Computed values

Calculations on a sheet of HfTiS6 (-2% biaxial strain in its plane) with HSE06 yield a calculated E$_g$^dir of 1.226 eV.
With PBE, we obtain for tetragonal PbTiO3 (P4mm) a calculated E$_g$^dir of 2.229 eV.
With WC, we obtain for ZrTi2Si3O12 (P1) a calculated E$_g$^dir of 4.191 eV.
With WC, we obtain for BiSbO$_4$ (Cmmm) a calculated E$_g$^dir of 1.766 eV.
Calculations on TiSiC$_2$ (P3m1) ((0001) biaxial strain, ε = +2.4%) with HSE06 yield a calculated E$_g$^dir of 1.770 eV.
With LDA, we obtain for hexagonal BN ((0001) biaxial strain, ε = +1.5%) a calculated E$_g$^dir of 3.254 eV. In experiments on BN (hexagonal (h-BN), P63/mmc), the smallest direct gap is 6.45 eV (film, doped, 300 K, photocurrent excitation spectroscopy).
With GLLB-SC, we obtain for Sn$_3$SiO$_8$ (C2/m) a calculated E$_g$^dir of 3.529 eV.
With HSE06@PBE, we obtain for LaIn$_2$BO$_6$ (R32) a calculated E$_g$^dir of 2.729 eV.
With PBE0@PBE, we obtain for Ge$_5$HfN$_8$ (Pm) a calculated E$_g$^dir of 3.557 eV.
With PW91, we obtain for In$_3$GaAl$_2$Sb$_6$ (P-4m2) ((001) biaxial strain, ε = -1%) a calculated E$_g$^dir of 0.284 eV.
Calculations on GeSiO4 (C2) with r2SCAN yield a calculated E$_g$^dir of 4.710 eV.
With LDA, we obtain for Zn2SSe (P3m1) (+0.5% uniaxial strain along [0001]) a calculated E$_g$^dir of 1.226 eV.
Calculations on H$_2$ZrMoO$_6$ (R-3) with RPBE yield a calculated E$_g$^dir of 1.910 eV.
With PBE, we obtain for Al$_3$SbAs$_2$ (P3m1) ((0001)-plane biaxial strain: -4.5%, cell clamped out of plane) a calculated E$_g$^dir of 0.800 eV.
With PBE0, we obtain for Mg$_6$SSe$_5$ (Cm) a calculated E$_g$^dir of 4.274 eV.
Calculations on Pb$_2$CdI$_6$ (P3m1) with PBEsol yield a calculated E$_g$^dir of 2.026 eV.